DFT results

r2SCAN+U run on KMn2GaO6 [Cmcm] finished: volume = 13.9 Å³ per atom
HSE06 run on tetragonal CrAsO4 [I4_1md, No. 109] finished: volume = 9.5 Å³ per atom
r2SCAN run on monoclinic AgRbCsF6 [Cm, No. 8] finished: volume = 17.8 Å³ per atom
r2SCAN run on orthorhombic Ga2NiSc [Cmcm, No. 63] finished: volume = 15.3 Å³ per atom; vs observed: volume 15.59 Å³/atom (diffraction)
r2SCAN+rVV10 run on HgTe [Pm-3n] finished: formation energy = -0.02 eV per atom; vs observed: HgTe (F-43m): formation enthalpy -33.9 kJ/mol (298 K)
r2SCAN run on NaMnInS3 [P21] finished: theoretical least direct gap = 2.25 eV
r2SCAN+U run on triclinic Cs3NiO4 [P-1, No. 2] finished: volume = 22.6 Å³ per atom
r2SCAN run on orthorhombic Ga2EuTe4 [Cccm, No. 66] finished: magnetic moment = 1.00 μB per atom
r2SCAN+rVV10 run on orthorhombic CdCa3S4 [Pmmm, No. 47] finished: density = 3.38 g/cm³, cohesive energy = 4.57 eV/atom
r2SCAN+U run on orthorhombic CoNiOF3 [Pmn2_1, No. 31] finished: energy above competing phases = 42 meV/atom
PBE run on orthorhombic BiCaLi [Pnma, No. 62] finished: density = 5.37 g/cm³, energy above competing phases = -99 meV/atom, cohesive energy = 2.84 eV/atom
r2SCAN run on orthorhombic Cu4AsTe3 [Fmm2, No. 42] finished: volume = 22.4 Å³ per atom
r2SCAN run on monoclinic Hf2GeO6 [C2/c, No. 15] finished: volume = 10.7 Å³ per atom
r2SCAN run on tetragonal ScZnNaF6 [P4_2nm, No. 102] finished: volume = 12.8 Å³ per atom
r2SCAN+U run on CsK2CoF6 [P-1] finished: theoretical least direct gap = 2.56 eV
r2SCAN run on monoclinic CaSi2CN2 [Cc, No. 9] finished: density = 3.28 g/cm³, cohesive energy = 5.79 eV/atom
r2SCAN+rVV10 run on tetragonal ReOCl3 [P4_2/mnm, No. 136] finished: shear modulus = 23 GPa, Young's modulus = 56 GPa
r2SCAN+rVV10 run on orthorhombic ordered K0.25Li0.75Br [Pmn2_1, No. 31] finished: theoretical least direct gap = 5.01 eV
r2SCAN+D3 run on monoclinic CsSbAsF7 [P2_1, No. 4] finished: density = 4.07 g/cm³, energy above competing phases = 38 meV/atom
r2SCAN run on tetragonal Ir2CrSr3O9 [P4/mmm, No. 123] (remark: the magnetic order is undecided) finished: largest atomic moment = 2.02 μB, magnetisation = 0.00 T, size of the spin polarisation at Fermi level = 89 %, lead of parallel spins over the best other order = -19 meV per magnetic atom
r2SCAN+rVV10 run on hexagonal MgBa3N [P6_3/mmc, No. 194] finished: volume = 38.4 Å³ per atom
r2SCAN+U run on monoclinic CrFeLi2O4 [P2/m, No. 10] finished: magnetic moment = 0.00 μB per atom
HSE06 run on AlCrN2 [R-3m] finished: theoretical band gap = 3.53 eV
r2SCAN run on Na2EuScO4 [Cm] finished: formation energy = -2.78 eV per atom
r2SCAN+rVV10 run on monoclinic CdBiO2I [P2_1/m, No. 11] finished: theoretical band gap = 2.54 eV; vs observed: CdBiO2I (alloy, I4/mmm): band gap 2.52 eV (nanostructure, optical absorption edge)
r2SCAN+U+rVV10 run on monoclinic MnKF4 [C2/m, No. 12] finished: formation energy = -2.90 eV per atom
r2SCAN run on monoclinic PtOsYbB2 [C2/c, No. 15] finished: bulk modulus = 172 GPa
r2SCAN run on tetragonal PdNiMn [I4mm, No. 107] finished: density = 9.29 g/cm³, energy above competing phases = 147 meV/atom, cohesive energy = 4.22 eV/atom, states at Fermi level = 0.43 per eV per atom
PBE run on orthorhombic SnBaNa2S4 [Fddd, No. 70] finished: formation energy = -1.19 eV per atom
HSEsol run on tetragonal Al2LiNaTe4 [I4, No. 79] finished: magnetic moment = 0.00 μB per atom
r2SCANh run on tetragonal ordered Mg0.8Zn0.2Se [I-4, No. 82] finished: theoretical least direct gap = 3.59 eV, density = 3.63 g/cm³, energy above competing phases = 12 meV/atom
r2SCAN run on rhombohedral Ir3Ca2Li [R-3m, No. 166] finished: theoretical band gap = 0.00 eV